Simulation summary

Co<sub>7</sub>Al (Fm-3m), (001) plane strained biaxially by +1.6%, remaining dimensions unchanged / PBEsol+DMFT / maximum long-time d-shell magnetic moment in the paramagnetic phase 0.839 μB / highest instantaneous on-site magnetic moment of the d electrons 1.679 μB / effective mass enhancement 2.269
rhombohedral Fe1 Mn2 Mo1 O6 (R3, no. 146) / MACE-MPA-0 (machine-learned potential) / bulk modulus 108 GPa
Mn3Co2PtNi2 (Fmm2), -1.2% biaxial strain in the (001) plane / r²SCAN (remark: doubtful: it relaxed to a cell whose proportions differ from the given one's by over 8%) / net magnetic moment μ 0.00 μ_B/atom
In6Ga2N (Fm-3m), on the lattice of Sc6Ga2N / GGA-PBEsol / bulk modulus 123 GPa
Zn<sub>4</sub>Cu<sub>3</sub> (I4/mmm) / PET-OMat-S (machine-learned potential) / cell volume per atom 13.3 Å³ per atom
ordered AlP<sub>0.5</sub>Sb<sub>0.5</sub> (I-42d), -2.4% [100] uniaxial strain / GLLB-SC / theoretical minimum vertical band gap 2.137 eV
ilmenite-type magnesium metagermanate (R-3), -0.5% [1-100] uniaxial strain / HSE06 / CBM effective mass 0.35 m0
KIF (I4/mmm) / HSE06 / theoretical minimum vertical band gap 2.470 eV / C11 35.38 GPa / C12 3.51 GPa / C13 12.45 GPa / C33 59.96 GPa / C44 -1.47 GPa
orthorhombic CsPbBr3 (Pnma) / GGA-PBEsol / hole conductivity effective mass (directional harmonic mean) 1.410 m0; vs observed: hole mass 0.24 m_e (single crystal, angle-resolved photoelectron spectroscopy)
Na2Ba2UO2S4 (P-1), +1.5% biaxial strain in the (001) plane / r²SCAN / theoretical minimum vertical band gap 1.492 eV
Hf<sub>2</sub>AlN (R3m) / TM / mean density of states in a window of roughly ±0.2 eV centred on E<sub>F</sub> 0.352 states/eV per atom / ⟨v<sub>F</sub>⟩ 5.160 10⁵ m/s
LaTaN<sub>2</sub>O (Fmmm) / PBE0 / theoretical band-gap energy 2.32 eV; vs observed: LaTaN2O (perovskite): optical gap 2.0 eV (powder, 298 K, diffuse reflectance onset)